Ca3GeO (Imma): calculated and measured properties

Band gap
- calculated, MS-PBEl: 0.35 eV
- calculated, HSEsol+SOC: 0.47 eV
- calculated, HISS: 0.84 eV
- calculated, mBJ: 0.46 eV
- calculated, r2SCAN0: 1.32 eV
- calculated, B3LYP: 1.05 eV
- calculated, LDA: 0.00 eV
- calculated, TASK: 0.89 eV
- calculated, HSE06: 0.62 eV
- calculated, rSCAN: 0.34 eV
- calculated, SCAN: 0.29 eV
- calculated, CAM-B3LYP: 2.96 eV
- calculated, TPSS: 0.17 eV
- calculated, r2SCAN: 0.39 eV
- lab: 0.8 eV (optical gap, from a Tauc plot for a direct gap, at room temperature, by diffuse reflectance, on a pressed powder)